Simulation summary

We ran r2SCAN, from the elastic constants on GaLiS2 in Pna21 and found that its vL (polycrystal) is 5.23 km/s, its S-wave velocity VS of the polycrystalline aggregate is 2.88 km/s and its ΘD (elastic) is 351 K. When B2TiW in Pmc21 (spin-orbit: if heavy) is calculated with the Boltzmann equation for a metal (r2SCAN, scaled by Ziman's formula, with PBEsol's spin-orbit correction), the phonon contribution to the resistivity at 77 K from Ziman's formula with the r2SCAN functional and any spin-orbit coupling (SOC) correction is 1.16 μΩ-cm. We ran r2SCAN+rVV10 on S3ScTb in Pnma (remark: 4f moments left out) and found that its net spin moment is 0.00 μB/atom. We ran HSE06 hybrid DFT on O4SnZr in P2/c (temperature: 300) and found that its κph at 300 K along the most thermally conductive direction, from the BTE at the HSE06 level is 15.27 W/m-K, its isotopically pure mean κL at 300 K (HSE06, BTE) is 13.82 W/m-K, its four-phonon scattering fraction for heat-carrying phonons at 300 K (BTE, HSE06) is 2.5 %, its phonon mean free path at 50% cumulative lattice thermal conductivity at 300 K (BTE, HSE06) is 54.0 nm, its lattice thermal conductivity κa at 300 K (Boltzmann transport, HSE06 hybrid functional) is 14.85 W/m-K and its κL along b at 300 K (BTE, HSE06) is 11.14 W/m-K. We ran r2SCANh on Bi2O10Se3 in C2/c and found that its static εr is 15.1. Experiment gives Mg3O8V2 (Cmce) an optical gap of 3.85 eV (fundamental absorption boundary, optical absorption). When Mg3O8V2 in C2/m is calculated with HSE06 hybrid DFT, the computed direct gap Eg^dir is 4.82 eV. We ran HSE06 hybrid DFT on Bi6ZrO12 in P1 and found that its formation enthalpy is -1.39 eV atom⁻¹. When BaFe4Mn2O11 in Cc is calculated with r2SCAN+U, the incompressibility is 167 GPa. We ran PBE0 on Na3Sr2TaO6 in C2/m and found that its volume is 14.3 Å³ per atom. We ran r2SCAN meta-GGA on Ag2Pt in P-3m1 and found that its incompressibility is 154 GPa. As measured, CuGaTe2 (I-42d) has a thermal conductivity of 6.7 W/(m K) (300 K, less the electrons' part, lattice part). When chalcopyrite CuGaTe2 in I-42d (temperature: 300) is calculated with Boltzmann equation in r2SCAN, the avg. lattice thermal conductivity (LTC) at 300 K with the r2SCAN meta-GGA is 11.8 W/m-K, the lowest directional κL at 300 K (r2SCAN, phonon BTE) is 11.83 W/m-K, the lattice thermal conductivity anisotropy ratio κ_max/κ_min at 300 K (BTE, r2SCAN) is 1.00, the ⟨Γ/ω⟩ (phonon BTE, r2SCAN, 300 K) is 1.01 % and the ratio of coherence conductivity κc to total lattice thermal conductivity κL at 300 K (BTE with the r2SCAN functional) is 1.31 %. When the (40-1) surface of Zn2Sn2As3P in C2 is calculated with r2SCAN+rVV10 (remark: may be polar), the E_surf is 0.93 J/m².